DFT results

A (010) slab of BiCuSnTe3 [P21/m] (film thickness 4.2 Å) was studied in sX-LDA (remark: doubtful: this k-mesh is coarse for a metal), where its ionization energy equals 5.24 eV. Within DFT (LDA), an atomically thin sheet of GaS [C2/m] (3-layer-thick film) is found to have an ionization energy of 5.94 eV. In the lab, GaS (P63/mmc) shows an ionisation energy of 6.5 eV (ultraviolet photoemission in ultrahigh vacuum). The (010) surface of CaMg5Se6 [C2/m] (17.6 Å film) was studied in N12, where its ionization energy equals 4.74 eV. Within HSEsol, a (001) slab of CaCs2F4 [I4/mmm] (film thickness 7.4 Å) is found to have an ionization energy of 7.34 eV. Within DFT-PBEsol, a (010) slab of CuLaO3 [Pbcm] (film thickness 12.6 Å) is found to have an ionization energy of 4.73 eV. The (10-10) surface of KN3 [R-3m] (10.7 Å film) was studied in DFT-HSE06, where its ionization energy equals 4.59 eV. Within HSE06@PBE, an atomically thin sheet of ordered In0.5Ga0.5S0.5Se0.5 [Cm] (1L nanosheet) is found to have an ionization energy of 5.86 eV. The (010) surface of Cs2Cd2SPo2 [C2/m] (4.7 Å film) was studied in BLYP, where its ionization energy equals 4.03 eV.